At the DFT (PBEsol) level, an atomically thin sheet of monoclinic ordered Hf0.5Zr0.5S2 (C2/m) (1 ML) (remark: doubtful: it includes the strain energy of another functional's geometry) shows a formation energy from the elements of -1.7 eV per atom.

At the PET-MAD-S 1.6 (machine-learned potential) level, L12 ZrAl3 (Pm-3m) shows a formation energy from the elements of -0.5 eV per atom. Measurements on ZrAl3 (D023 tetragonal (tI16), I4/mmm) find a formation enthalpy of -206.4 kJ/mol (298 K, solution calorimetry in liquid Al).

At the PBE+D3 level, InAl2GaO6 (R3) (remark: doubtful: it includes the strain energy of another functional's geometry) shows a formation energy from the elements of -2.4 eV per atom.

At the PET-MAD-S 1.6 (machine-learned potential) level, tetragonal LuB2C2 (P4/mbm) shows a formation energy from the elements of -0.5 eV per atom.